[HSE06@PBE] MgHgZnS₃ (P3m1, #156), (112̄0)-oriented surface, 6.0 Å slab: valence band maximum below the vacuum level = 6.62 eV
[HSE06@PBE] orthorhombic cadmium stannate, (010)-oriented surface, 15.2 Å slab: theoretical VBM–CBM gap = 1.73 eV
[DFT (PBE)] In₂GaPAs₂ (Imm2, #44): cell volume per atom = 26.4 Å³/atom
[PBE+D3(BJ)] GaAlO3 (R32), neutral Al vacancy, 40-atom cell: total magnetization of the cell = 3 μB, max. atomic spin moment ms = 0.436 μB
[r2SCAN+D3(BJ)] Sn₂Pt₂S₇Se (Cm, #8): cell volume per atom = 21.7 Å³/atom
[DFT-LDA] GaAlP₂ (P3m1, #156), (112̄0)-oriented surface, 9.6 Å slab: electron affinity χ = 4.18 eV
[HSE06@PBE] GaAl₂As₃ (P3m1, #156), (112̄0)-oriented surface, 8.0 Å slab: valence band maximum below the vacuum level = 5.63 eV
[DFT (PBEsol)] Ti3NbCN3 (R3m), Mn substituting for Ti (site 1 of 3), 1 in 12: unit-cell parameter a = 3.022 Å, length of lattice vector c = 29.62 Å, doped-site bond distance d_avg, averaged over the 6 nearest neighbours = 2.142 Å, ΔV/V (per-atom volumes) = 0.086 %
[DFT (PBEsol)] SiGe (C2/c, #15), neutral vacancy on the Si sublattice, 32-atom supercell, Ge-rich conditions: formation energy E_f = 1.39 eV
[DFT (PBEsol)] Au2CuSn3 (P-3m1): cell volume per atom = 21.1 Å³/atom
[PBE+D3(BJ)] rhombohedral antimony selenide (R3̄m, #166), 2D form, layer number N = 1: average nearest-neighbor distance ⟨dNN⟩ = 2.831 Å, out-of-plane distance between the outermost atoms = 6.896 Å, unit-cell parameter a = 4.004 Å
[DFT (PBEsol)] Mg₃ZnF₈ (C2/m, #12), Na on the Mg site (site 2 of 2), Na doping level: 16.7%: unit-cell parameter a = 9.405 Å, b = 6.201 Å, length of lattice vector c = 4.693 Å, doped-site bond distance d_avg, averaged over the 6 nearest neighbours = 2.189 Å, ΔV/V (per-atom volumes) = 2.824 %
[DFT (PBEsol)] Ta₈B₃C (P422, #89): cell volume per atom = 13.2 Å³/atom
[PBE+rVV10L] HfSSe (P3m1, #156), 2D form, layer number N = 1: electron affinity χ = 5.03 eV
[DFT (PBEsol)] NbWS₄ (Cm, #8), 2D form, layer number N = 1: work function φ = 5.92 eV
[DFT-LDA] Ta₂O₅ (tantalum pentoxide) (Cmmm, #65), neutral Ta self-interstitial, simulation box of 28 atoms: theoretical largest gap near EF = 1.867 eV, theoretical ε(lowest unoccupied) − ε(highest occupied) = 0.000 eV [experiment: undoped Ta2O5 (phase not stated): band gap 4.1 eV (approximate value)]
[DFT-LDA] GaAl₅Sb₆ (P3m1, #156), Si on the Al site (site 1 of 5), 1/15 substitution (remark: doubtful): substitutional energy = 1.38 eV
[PBE+D3(BJ)] NbWMo2S8 (P1), neutral H interstitial, 24-atom cell: maximum displacement of a host atom from its unrelaxed position = 0.036 Å
[r2SCAN meta-GGA] MnPtSb (F-43m) (remark: doubtful: the average over energy may be far from the value at the Fermi level itself, and can even change the other way): spin polarisation of the electronic states near the Fermi level = 43.80 %
[WC] Pb₃Zr₂TiO₉ (P3m1, #156): theoretical VBM–CBM gap = 2.81 eV
[DFT (PBE)] delafossite copper indium oxide, Co on the In site, 1/7 substitution: total magnetization of the cell = 4 μB, max. atomic spin moment ms = 2.732 μB
[DFT (PBEsol)] cubic zirconium carbide: ΔHf = -0.94 eV atom⁻¹ [experiment: formation enthalpy -44 kcal/mol (NaCl type, 298 K)]
[MACE-MPA-0 (machine-learned potential)] L10 PdNi: cell volume per atom = 13.2 Å³/atom
[HSE06 hybrid DFT] Pb₆S₅Se (C2/m, #12), (100)-oriented surface, 19.2 Å slab: theoretical VBM–CBM gap = 0.85 eV
[vdW-DF] PtGa (P213) (remark: doubtful: it includes the strain energy of another functional's geometry): ΔHf = -0.48 eV atom⁻¹ [experiment: formation enthalpy -115 kJ/mol, or -0.594 eV per atom (give or take 0.024, by direct synthesis calorimetry)]
[r2SCAN meta-GGA] CaSb2 (P21/m): average DOS within approximately ±0.4 eV of the Fermi level = 0.200 states/eV per atom
[DFT (PBE)] ferroelectric LiTaO3 (R3c), (11-20) surface, 10.4 Å film: γ_surf = 1.12 J/m2
[DFT (PBE)] Si₈Ge₇C (Pm, #6): density = 3.767 g cm⁻³, average nearest-neighbor distance ⟨dNN⟩ = 2.284 Å, unit-cell parameter a = 6.692 Å, b = 3.875 Å, length of lattice vector c = 12.67 Å, interaxial angle β in the conventional cell = 90.23 °
[DFT (PBE)] HfTiS₄ (Pc, #7): lowest ω_opt(Γ) (< 0 if imaginary) = 74.07 1/cm
[DFT (PBE)] WSe₂ (tungsten diselenide), Ga on the W site in a sheet, 1/12 substitution (remark: doubtful: the moment doesn't fit the electron count, so bands are partly filled on this k-mesh): total magnetization of the cell = 0.592 μB, max. atomic spin moment ms = 0.065 μB
[DFT (PBEsol)] TaW2 (Fmmm), (001) surface, 13.5 Å film: average nearest-neighbor distance ⟨dNN⟩ = 2.711 Å, film thickness (nucleus to nucleus) = 11.17 Å, shortest interatomic distance = 2.697 Å
[r2SCAN meta-GGA] MnFeNi (Pmmm, #47), (110)-oriented surface, 4.0 Å slab: average DOS within approximately ±0.2 eV of the Fermi level = 0.779 states/eV per atom, spin polarisation of the electronic states near the Fermi level = -60.07 %, max. atomic spin moment ms = 3.619 μB